Calculations on Mo<sub>3</sub>As<sub>5</sub> (P-4n2) with r2SCAN+rVV10 yield a cell volume per atom of 16.2 Å³/atom. With r2SCAN, we obtain for NiBe<sub>3</sub>O (P-4m2) a density ρ of 4.18 g cm⁻³, a signed distance to the hull of all other phases (positive above) of 270 meV atom⁻¹, a cohesive energy of the solid of 4.91 eV/atom and a DOS at the Fermi level of 0.20 per eV per atom. Calculations on CuCoO(AsO<sub>4</sub>) (C2/m) with r2SCAN+U+rVV10 yield a cell volume per atom of 12.1 Å³/atom. With r2SCAN, we obtain for NaNd<sub>2</sub>Ir<sub>3</sub>O<sub>11</sub> (Pn-3) a bulk elastic modulus of 137 GPa. With r2SCAN+rVV10, we obtain for NaGaSn (F-43m) a shear modulus of elasticity of 32 GPa and a Young's modulus (Y) of 76 GPa. With r2SCAN, we obtain for orthorhombic GeS a cell volume per atom of 22.1 Å³/atom. Experiment gives it a volume of 20.48 Å³/atom (diffraction). Calculations on BaNiH<sub>4</sub> (Cmcm) with r2SCAN yield a density ρ of 4.83 g cm⁻³, a signed distance to the hull of all other phases (positive above) of 33 meV atom⁻¹, a cohesive energy of the solid of 3.06 eV/atom and a DOS at the Fermi level of 0.03 per eV per atom. With r2SCAN, we obtain for Gd<sub>4</sub>O<sub>5</sub> (Pbca) a maximum atomic magnetic moment μ<sub>max</sub> of 6.90 Bohr magnetons, a volume magnetization μ<sub>0M</sub> of 0.00 T and an energy gain of the FM state over the most stable alternative spin configuration of -24 meV per magnetic atom. Calculations on Y<sub>7</sub>B<sub>10</sub> (Immm) (without spin polarization) with r2SCAN yield a formation energy per atom of -0.50 eV/atom. Calculations on BaCuGaP<sub>2</sub> (P2<sub>1</sub>/c) with r2SCAN yield a cell volume per atom of 20.5 Å³/atom. Calculations on Fe<sub>2</sub>Ga<sub>2</sub>Ge<sub>3</sub> (C222) with r2SCAN yield a formation energy per atom of -0.01 eV/atom. Calculations on Sr<sub>5</sub>As<sub>2</sub>S<sub>2</sub> (Pnma) with r2SCAN yield a formation energy per atom of -1.80 eV/atom.